DFT results

compound, symmetry, system, theory, remark, result, measured
FeI2, P-3m1, "sheet, 1 layer", LDA, -, "near-Fermi-level density of states (DOS, window half-width ≈ 0.2 eV) 1.407 states/eV per atom; spin polarization near E_F -99.78 %; maximum local spin moment 3.416 Bohr magnetons", -
BSbO4, I-4, "neutral B vacancy, 24-atom cell, from the pure elements", PBEsol, doubtful: two programs disagree under PBEsol, defect formation enthalpy ΔH_f 10.36 eV, -
orthorhombic tridymite (silicon(IV) oxide), C2221, -, PBE+D3, -, ΔE_f -2.76 eV per atom, "SiO2 (amorphous, vitreous): formation enthalpy = -903.49 kJ/mol (298 K)"
eta2-AlCu, C2/m, "neutral aluminum-site vacancy (VAl) (next to 6 Al and 6 Cu), 30-atom cell, Cu-rich", SevenNet-0 (machine-learned potential), -, defect formation enthalpy ΔH_f 0.35 eV, -
Ge4Si, C2/m, "neutral Ge vacancy (site 2 of 4), 30-atom cell, Si-rich", PBEsol, doubtful: it includes the strain energy of another functional's geometry, defect formation enthalpy ΔH_f 2.56 eV, -
Ba2Pb2ZrNb3O12, I4mm, -, PBE, -, "near-Fermi-level density of states (DOS, window half-width ≈ 0.4 eV) 0.284 states/eV per atom", -
ordered MoS0.25SeTe0.75, P3m1, "molybdenum-site tantalum (TaMo) (site 1 of 4), 1 in 12", rev-vdW-DF2, -, a 3.383 Å; average bond length at the dopant site (6 nearest neighbors) 2.671 Å; per-atom volume change ΔV/V_0 0.510 %, -
In2GaN2As, P3m1, "(11-20) surface plane, 5.4 Å film", PBE+D3(BJ), doubtful: it includes the strain energy of another functional's geometry, surface energy 0.82 J m-2, -
ordered Ga0.25Al0.75N, P3m1, "neutral aluminum-site vacancy (VAl) (site 1 of 3), 32-atom cell, from the pure elements", r²SCAN, doubtful: it includes the strain energy of another functional's geometry, defect formation enthalpy ΔH_f 9.38 eV, -
barium monoselenide (BaSe), I4/mmm, under -0.75% of biaxial strain in the (001) plane, HSE03, -, calculated largest gap near E_F 2.441 eV; calculated HOMO-LUMO energy gap ΔE_HL 2.441 eV, unstrained BaSe (Fm-3m): band gap = 3.58 eV
CaGa2Sb2, R-3m, "(11-20) surface plane, 6.5 Å film", LDA, doubtful, "near-Fermi-level density of states (DOS, window half-width ≈ 0.2 eV) 0.183 states/eV per atom", -
CSiO4, I41md, -, r²SCAN, -, a 5.486 Å; c lattice constant 7.542 Å, -
ilmenite-type nickel titanium trioxide, -, "(0001) surface plane, 9.0 Å film", PBEsol, not the ground state, surface energy 1.32 J m-2, -
Al2B4PN5, C222, -, PBEsol, -, calculated VBM–CBM gap 1.80 eV, -
Ga4Al4P3N5, I-42m, -, PET-OMat-S (machine-learned potential), -, ΔE_f -0.61 eV per atom, -
Mg2AgCuAs2, P-4m2, "(001) surface plane, 13.3 Å film", vdW-DF2, doubtful: it includes the strain energy of another functional's geometry, surface energy 0.41 J m-2, -
BaPCl, Cc, "chlorine-site sulfur (SCl), under -3% of biaxial strain in the (001) plane (on the ordered crystal's own axes), 12.5% S", PBEsol, doubtful, total spin moment m_s of the cell 1 Bohr magnetons, -
Cu3Au-type PtNi3, -, "platinum-site silver (AgPt), 25% Ag", vdW-DF-cx, -, "near-Fermi-level density of states (DOS, window half-width ≈ 0.4 eV) 1.508 states/eV per atom; spin polarization near E_F -57.57 %; total spin moment m_s of the cell 9.041 Bohr magnetons; maximum local spin moment 0.672 Bohr magnetons", -
BaMg2Zn2Si3, P-4m2, "neutral Zn vacancy, 32-atom cell, from the pure elements", PET-OMat-S (machine-learned potential), -, defect formation enthalpy ΔH_f 0.82 eV, -
PbSiGe2, P-4m2, -, PBEsol, -, mean atomic volume 25.8 A^3/atom, -
ordered Zr0.25Hf0.5Ti0.25N, Cm, -, PBEsol, -, "near-Fermi-level density of states (DOS, window half-width ≈ 0.4 eV) 0.357 states/eV per atom; enthalpy of mixing ΔH_mix from the C2/m end members ZrTi3N4 and ZrHf3N4 8.555 meV atom⁻¹", -
ilmenite-type zinc metagermanate, -, "(11-20) surface plane, 10.0 Å film", HSE06@PBE, "doubtful: the cells may differ in a second way, such as a distortion that only some of them made, so their differences needn't come from the stated change", calculated VBM–CBM gap 3.59 eV, -
ordered Si2.5Ge0.5N4, Pm, "neutral silicon-site vacancy (VSi) (site 3 of 5), 28-atom cell", r²SCAN, -, mean outward relaxation of the nearest neighbours around the defect 0.137 Å; maximum host-atom displacement 0.205 Å, -
ordered Sc0.5In0.5N, R-3m, "indium-site zirconium (ZrIn), under +1.6% of biaxial strain in the (0001) plane ({111} on the underlying cubic axes), 1 in 7", PBEsol, -, a 3.300 Å; c lattice constant 15.45 Å; average bond length at the dopant site (6 nearest neighbors) 2.274 Å; per-atom volume change ΔV/V_0 0.233 %, -